DFT results

Compound & System & Method & Average volume per atom [Å^3/atom] & experiment \\
\hline
thortveitite-type In$_{2}$Si$_{2}$O$_{7}$ & under biaxial strain of +0.75% in the (100) plane & DFT-PBE & 12.5 & unstrained In2Si2O7 (C2/m): volume = 11.89 Å³/atom (300 K, diffraction) \\